Calculated properties

Crystal; Space group; Case; experiment; Functional; Remark; Result
ZrTiSi2; Pmmn; -; -; PBE; -; calculated electronic band gap 0.00 eV
Gd2Pd7Si3; P6/mmm; -; -; PBE+U; -; "lattice parameter a 5.562 angstrom; lattice parameter c 15.76 angstrom"
SnO; -; freestanding sheet, strained -1.2% along both in-plane axes; -; MACE-MPA-0 (machine-learned potential); -; "strain energy 1.746 meV per atom; mean in-plane 2D stress (positive = tensile) -0.643 N/m"
cubic GaRePt2; Fm-3m, cubic; -; -; SevenNet-0 (machine-learned potential); -; formation enthalpy 0.00 eV per atom
CdZnS2; P3m1; -; -; PBE+D3(BJ); -; "elastic stiffness c33 125.3 GPa; elastic stiffness c44 21.35 GPa; Voigt-Reuss-Hill Poisson ratio ν_VRH 0.349; isotropic aggregate VP 4.737 km/s; shear sound speed (polycrystalline) 2.280 km/s; elastic Debye temperature θD 270.5 K"
cubic Cr2CuS4; Fd-3m, cubic; starting from the Fd-3m phase; -; PBEsol; doubtful: it includes the strain energy of another functional's geometry; E − E(I41/amd) 0.02 meV per atom
orthorhombic ordered Ge0.5Si0.5O2; Cmmm, orthorhombic; -1.2% [100] uniaxial strain; -; GW (G0W0 from PBE); -; calculated electronic band gap 5.13 eV
orthorhombic ordered Zr0.5Hf0.5Si0.5Ge0.5; Pmmm, orthorhombic; -; -; r2SCAN; -; calculated electronic band gap 0.00 eV
orthorhombic AlCuRh; Fmmm, orthorhombic; -; -; PBE; doubtful; DOS within ~0.2 eV of EF 0.615 states/eV per atom
tetragonal Al2NiRu; P4/mmm, tetragonal; +2.4% [001] uniaxial strain; -; PBE; doubtful: it includes the strain energy of another functional's geometry; strain energy -2.272 meV per atom
tetragonal SnTiCa2O6; P4/mmm, tetragonal; -; -; SCAN; doubtful; hole effective mass mh* harmonically averaged over directions 1.177 mₑ
monoclinic La4O3S3; P2/m, monoclinic; -; -; PBEsol; -; CBM effective mass 0.75 mₑ
cubic Si3P4; I-43d, cubic; -; -; PBEsol; -; "mass density 2.748 g/cm3; average nearest-neighbor distance ⟨dNN⟩ 2.265 angstrom; lattice parameter a 7.954 angstrom; avg. NN distance at the P site (3 neighbors) 2.265 angstrom"
trigonal ordered Mg0.5Cd0.5Te; P3m1, trigonal; -; -; PBE; without LO-TO splitting; highest optical phonon frequency at Γ 235 1/cm
tetragonal Ga2IrMn; P4/mmm, tetragonal; ε = +1% along [100], all other strain components zero; -; PBEsol; -; "DOS within ~0.2 eV of EF 0.393 states/eV per atom; mean Fermi speed 5.549 10⁵ m/s; spin polarisation of the electronic states near the Fermi level -13.30 %; largest local magnetic moment (spin contribution) 2.431 Bohr magnetons; strain energy 1.209 meV per atom; uniaxial stress (tension positive) 2.932 GPa"
trigonal In6PAs3Sb2; P3m1, trigonal; biaxial ε∥ = -2.4%, (0001) plane; -; SevenNet-0 (machine-learned potential); -; atomic volume 24.5 Å3/atom
tetragonal Zr2CN; P4/mmm, tetragonal; -; -; SCAN; -; DOS within ~0.4 eV of EF 0.238 states/eV per atom
10H-ZnS; P63mc; -; volume = 19.76 Å³/atom (10-layer polytype, diffraction); Stillinger-Weber (force field); -; atomic volume 19.7 Å3/atom
orthorhombic BN; Fmm2, orthorhombic; biaxial ε∥ = +1.5%, (010) plane; unstrained BN (hexagonal, AA' stacking, P63/mmc): highest zone-centre phonon = 1366 cm⁻¹ (Raman spectroscopy); GFN1-xTB (tight binding); without LO-TO splitting; highest optical phonon frequency at Γ 1168 1/cm
rhombohedral ordered Cs0.5Li0.5TaO3; R3m, rhombohedral; -; -; PBEsol; -; "mass density 7.494 g/cm3; average nearest-neighbor distance ⟨dNN⟩ 2.026 angstrom; lattice parameter a 5.683 angstrom; lattice parameter c 14.21 angstrom; avg. NN distance at the Cs site (12 neighbors) 2.864 angstrom"
monoclinic Na4GeO3; Cc, monoclinic; -; -; r2SCAN; -; atomic volume 15.1 Å3/atom
IrCoAl2; P4/mmm; -; -; PBE; -; atomic volume 12.7 Å3/atom
hexagonal Cu3Ge; P-6m2, hexagonal; biaxial ε∥ = +0.75%, (0001) plane; -; PBE; -; calculated electronic band gap 0.00 eV
hexagonal Nb4CN3; P-6m2, hexagonal; -; -; PBEsol; -; atomic volume 10.8 Å3/atom